Simulation summary

B3 AlP(110), 7.7 Å film; PBE (remark: doubtful: it includes the strain energy of another functional's geometry); surface energy per unit area 0.89 J/m^2
SnSSe (space group P3m1), Sb substitutional on Sn (next to 6 Se), 12.5% Sb; PBE+D3(BJ); a-axis lattice constant 3.752 Å; c 11.88 Å; ⟨dNN⟩ (dopant site, 6-fold coordination) 2.745 Å; lattice volume change on a per-atom basis 0.143 %
Ge2SeTe (space group Cm), neutral Te antisite on the Se site (site 2 of 3), 36-atom cell, from the pure elements; rSCAN (remark: doubtful: it includes the strain energy of another functional's geometry); formation energy E_f 0.33 eV
ZrGeSb (space group P4/nmm), (100) surface, 9.5 Å film; PBEsol (remark: doubtful); density of states within about 0.2 eV of the Fermi energy 0.575 states/eV per atom
chromium telluride (CrTe), (10-10) surface slab, about 10 Å thick, with S for the outermost Te; PBEsol; E_vac − EF 4.58 eV
orthorhombic tridymite (SiO2) (space group C222_1); MACE-MPA-0 (machine-learned potential); volume 15.8 A^3/atom [experiment: volume 15.08 Å³/atom (diffraction)]
4H-SiC, Ga substitutional on Si (site 2 of 2), 1 in 16; r2SCAN; theoretical widest DOS gap near the Fermi level EF 2.293 eV; theoretical HOMO-LUMO energy gap ΔEHL 0.000 eV [experiment: undoped SiC (4H, P63mc): band gap 3.3 eV (indirect)]
fluorite-type CoSi2 (space group Fm-3m), (110) surface, 3.8 Å film; PW91 (remark: doubtful: it includes the strain energy of another functional's geometry); surface energy per unit area 1.53 J/m^2